Calculated properties

DFT-PBEsol run on PbCd3Se4 (No. 8) (remark: without LO-TO splitting) finished: highest-frequency Γ mode without LO–TO splitting = 195 cm⁻¹
DFT (r2SCAN) run on Ge3Bi2S6 (No. 160) finished: DOS near EF (about ±0.4 eV) = 0.173 states/eV per atom
rVV10 run on Cd2HgS2Se (No. 1) finished: formation energy = -0.45 eV/atom
PBEsol+DMFT run on gamma TiAl finished: long-time d-shell moment in the paramagnet (maximum over sites) = 0.308 μB, largest instantaneous d-shell moment m_inst = 1.661 μB, quasiparticle mass renormalisation = 1.313
PET-MAD-S 1.6+D3(BJ) (machine-learned potential) run on ordered Sc0.5In0.5N (No. 141) finished: V/N = 11.8 Å³/atom
hybrid DFT (HSE06) run on La3FeSb (No. 99) finished: wavenumber of the lowest-lying optical phonon at the Brillouin zone centre (negative if imaginary) = 63.65 cm⁻¹
DFT (LDA) run on La2Fe2Al2C (No. 12), biaxially strained by +0.8% in the (001) plane finished: DOS near EF (about ±0.2 eV) = 0.725 states/eV per atom, elastic strain energy = 1.171 meV atom⁻¹, avg. in-plane stress (+ = tension) = 1.294 GPa
PET-MAD-S 1.6+D3(BJ) (machine-learned potential) run on Al3B2As5 (No. 44), biaxially strained by -1.5% in the (100) plane finished: wavenumber of the lowest-lying optical phonon at the Brillouin zone centre (negative if imaginary) = 84.00 cm⁻¹
PET-OMAD-S (machine-learned potential) run on In7P4Sb3 (No. 160) finished: formation energy = -0.10 eV/atom
DFT (r2SCAN) run on SnGe2C (No. 160), (0001) plane strained biaxially by +2%, remaining dimensions unchanged finished: average nearest-neighbor distance = 2.186 Å, shortest center-to-vertex distance in the Ge coordination polyhedron = 2.004 Å, longest Ge bond length in the first coordination shell = 2.657 Å
MS0 run on Hf3TiCN3 (Pmmm) finished: DOS near EF (about ±0.2 eV) = 0.347 states/eV per atom
SCAN run on ordered AlP0.6As0.4 (No. 44) (remark: doubtful: it includes the strain energy of another functional's geometry) finished: formation energy = -0.69 eV/atom
r2SCAN+D4 run on CdBeSSe (No. 31), biaxially strained by +0.8% in the (001) plane finished: average electronic part of the relative permittivity = 5.622, polarization-averaged long-wavelength refractive index = 2.371
DFT-PBEsol run on Li3H3I2ClBr3 (Cm), +1% biaxial strain in the (001) plane finished: wavenumber of the lowest-lying optical phonon at the Brillouin zone centre (negative if imaginary) = 26.80 cm⁻¹, average electronic part of the relative permittivity = 3.204, polarization-averaged long-wavelength refractive index = 1.790
DFT-PBEsol run on BeMgSn2P4 (No. 121), lattice fixed to that of BeMgSn2As4 (remark: without LO-TO splitting) finished: highest-frequency Γ mode without LO–TO splitting = 454 cm⁻¹
optB88-vdW run on Pt3Se4TeS (Cm) finished: V/N = 21.7 Å³/atom
PET-MAD-S 1.6 (machine-learned potential) run on AgCu2I4 (No. 111), biaxially strained by -1.2% in the (001) plane finished: elastic strain energy = 0.672 meV atom⁻¹, avg. in-plane stress (+ = tension) = -0.223 GPa
EAM (force field) run on hcp Co (No. 194), uniaxial strain ε = -2% along [1-100] finished: wavenumber of the lowest-lying optical phonon at the Brillouin zone centre (negative if imaginary) = 155.3 cm⁻¹
r2SCAN+D3(BJ) run on Ca3Sb2S4Te2 (No. 166), (0001) plane strained biaxially by +1.5%, remaining dimensions unchanged finished: average nearest-neighbor distance = 2.900 Å, shortest center-to-vertex distance in the Ca coordination polyhedron = 2.859 Å, longest Ca bond length in the first coordination shell = 2.878 Å
PET-OMat-S (machine-learned potential) run on In7P2As3Sb2 (R3m), -2.25% uniaxial strain along [1-100] finished: elastic strain energy = 2.967 meV atom⁻¹, σ (uniaxial, tension positive) = -1.353 GPa
OFR2 run on VTa2W3 (No. 123) (remark: doubtful: it includes the strain energy of another functional's geometry) finished: formation energy = -0.07 eV/atom
DD-RSH-CAM run on NbOI2 (C2/m) finished: calculated energy gap = 1.82 eV; vs expt.: NbOI2 (C2): optical gap 1.74 eV (nanostructure, 100 nm, optical absorption)
DFT-PBEsol run on PbMgSeTe (R3m) (remark: doubtful) finished: static relative permittivity = 44.7
MACE-MPA-0 (machine-learned potential) run on IrCd2 (Fm-3m) finished: bulk modulus B = 93 GPa
WC run on CsYS2 (No. 194) finished: wavenumber of the lowest-lying optical phonon at the Brillouin zone centre (negative if imaginary) = 46.61 cm⁻¹
DFT (LDA) run on Cs2FeCdC6N6 (No. 225) finished: calculated energy gap = 3.85 eV
vdW-DF-C09 run on BaAuZn2Sn (No. 107) finished: V/N = 23.4 Å³/atom
DFT (r2SCAN) run on Mg2Hf5Zr3Zn2 (Imm2) finished: formation energy = -0.08 eV/atom
AM05 run on VC2 (P6/mmm), on the lattice of VB2 finished: magnetic moment = 0.00 μB/atom
DFT (LDA) run on Mo2NiRh (No. 65) finished: DOS near EF (about ±0.2 eV) = 0.852 states/eV per atom, mean Fermi speed = 3.763 10⁵ m/s
DFT-PBEsol run on ZrAuZn4 (P6/mmm), +1.6% biaxial strain in the (11-20) plane finished: calculated energy gap = 0.00 eV
N12-SX run on AgTlS (No. 156), lattice fixed to that of KTlS finished: calculated energy gap = 0.89 eV